- HfS₅TeTiZr (P1, #1): rVV10 V/N 23.7 Å3/atom
- indium(III) phosphide (P4₂/mnm, #136): Vashishta (force field) V/N 27.6 Å3/atom; vs measured: InP (F-43m): volume 25.03 Å³/atom (diffraction)
- Ga2Al (C2/m): HISS+SOC V/N 17.1 Å3/atom
- B2 ruthenium aluminide, -0.75% biaxial strain in the (110) plane: PET-MAD-S 1.6 (machine-learned potential) V/N 13.1 Å3/atom; vs measured: unstrained RuAl (Pm-3m): volume 13.39 Å³/atom (diffraction)
- CdO₃Sr₂ (Imm2, #44), +0.8% biaxial strain in the (001) plane: GGA-PBEsol V/N 15.7 Å3/atom
- IrMgZn (I4mm, #107): PET-OMAD-S (machine-learned potential) V/N 14.7 Å3/atom
- AsGaNSb (Pmn2₁, #31): r²SCAN V/N 19.7 Å3/atom
- BeCuGaTe₃ (Cm, #8): r2SCAN+SOC V/N 25.7 Å3/atom
- FNSiSnSr₆ (F4̄3m, #216): SG4 V/N 26.9 Å3/atom
- Al5P4As (I-4): LDA V/N 20.6 Å3/atom
- HfCuSi2 (P4/nmm), +2.4% biaxial strain in the (001) plane: r2SCAN+SOC V/N 15.4 Å3/atom
- HfScSi (Ima2): HSE V/N 19.3 Å3/atom
- NiAs-type NbS (P63/mmc): MACE-MPA-0 (machine-learned potential) V/N 15.7 Å3/atom; vs measured: volume 15.42 Å³/atom (diffraction)
- GeIrPt₂ (Fmmm, #69): GGA-PBEsol V/N 14.7 Å3/atom
- As₄In₅Sb (R3m, #160), +1.5% uniaxial strain along [11-20]: GGA-PBEsol V/N 29.6 Å3/atom
- Ga3AlPAs3 (P3m1), -1% biaxial strain in the (0001) plane: PET-OMat-S+D3(BJ) (machine-learned potential) V/N 21.8 Å3/atom